1. La$_2$NiN$_2$ (#139): r²SCAN (remark: without LO-TO splitting) highest phonon wavenumber at q = 0 (without LO–TO splitting) 552 cm-1
2. MoSiC2 (P63mc): r²SCAN formation energy from the elements 0.2 eV/atom
3. yttrium orthoaluminate (#74): r²SCAN lowest optical-branch frequency at the BZ center (negative for an imaginary mode) 102.8 cm-1, ε$_∞$ (isotropic average) 3.935, long-wavelength index of refraction (isotropic average) 1.984; vs experiment: YAlO3 (Pnma): refractive index = 1.97 (mean index); YAlO3 (orthorhombic distorted perovskite (Pbnm), Pnma): electronic permittivity = 3.7 (single crystal, along c, 300 K, spectroscopic ellipsometry)
4. MgZn$_2$F$_6$ (#162), at 8 gigapascals: DD-RSH-CAM calculated band gap 12.0 eV
5. ordered Ag$_2$Si$_{0.5}$Ge$_{0.5}$S$_3$ (#8): GGA-PBEsol (remark: doubtful: it relaxed to a cell whose proportions differ from the given one's by over 8%) volume per atom 21 Å³ per atom
6. AuPbBi (#216): r²SCAN highest Gamma-point phonon wavenumber of the calculated cell 95.39 cm-1
7. SiBiTe$_3$ (#148): r²SCAN+D3(BJ)-ATM volume per atom 34 Å³ per atom
8. Sn$_7$Pb (#215): SG4 formation energy from the elements 0.1 eV/atom
9. ZrSiC$_2$ (#31): PET-OMAD-S (machine-learned potential) formation energy from the elements -0.2 eV/atom
10. ordered In$_{0.25}$Ga$_{0.75}$As$_{0.5}$Sb$_{0.5}$ (#38), at 4 gigapascals: PET-OMAD-S (machine-learned potential) volume per atom 25 Å³ per atom
11. Y$_2$GeS (#122): GGA-PBEsol (remark: without LO-TO splitting) highest phonon wavenumber at q = 0 (without LO–TO splitting) 273 cm-1
12. NiCu$_3$Mg$_2$ (#164): rev-vdW-DF2 (remark: doubtful: it includes the strain energy of another functional's geometry) formation energy from the elements 0.1 eV/atom
13. LiFeO$_6$Cl (#149): PBE0 maximum local spin moment 1.793 μB
14. Zn$_2$CoNi (#12): GGA-PBEsol volume per atom 12 Å³ per atom
15. Ba2Rh2Zn (R-3m), -2.4% biaxial strain in the (0001) plane, other dimensions held: r²SCAN avg. NN distance r$_{NN}$ 2.651 angstrom, shortest Rh–neighbor distance in the first coordination shell 2.551 angstrom, d$_{max}$ from Rh to its first coordination shell 2.801 angstrom
16. ordered K$_{0.5}$Rb$_{1.5}$PtH$_2$ (#115), uniaxial [100] strain of -1.6%: r²SCAN lowest optical-branch frequency at the BZ center (negative for an imaginary mode) 34.56 cm-1, ε$_∞$ (isotropic average) 3.227, long-wavelength index of refraction (isotropic average) 1.796
17. Si4GeSn3 (R3m), -1% biaxial strain in the (0001) plane: r²SCAN (0001) out-of-plane strain 0.483 %
18. Ba$_2$MgCrO$_6$ (#225): HSE calculated smallest direct gap 1.740 eV
19. LuNbS3O (C2): r²SCAN (remark: doubtful) ε$_∞$ (isotropic average) 8.242, long-wavelength index of refraction (isotropic average) 2.871
20. hafnium digermanide (#180): DFT-LDA volume per atom 17 Å³ per atom; vs experiment: HfGe2 (Cmcm): volume = 18.03 Å³/atom (diffraction)
21. indium gallium aluminum phosphide (InGaAl4P6) (P3m1), (0001) biaxial strain, ε = -1%: GGA-PBEsol lowest optical-branch frequency at the BZ center (negative for an imaginary mode) 44.46 cm-1, ε$_∞$ (isotropic average) 9.037, long-wavelength index of refraction (isotropic average) 3.006
22. ordered PbSe$_{0.75}$S$_{0.25}$ (#221): r²SCAN+SOC (remark: doubtful: it includes the strain energy of another functional's geometry) mixing enthalpy with respect to Fm-3m PbSe and Fm-3m PbS 9.262 meV per atom
23. WMnCrAl (#216): r²SCAN magnetization M 0.5 μB/atom
24. ordered AgIn$_{0.5}$Ga$_{0.5}$O$_2$ (#164): HSE calculated smallest direct gap 2.752 eV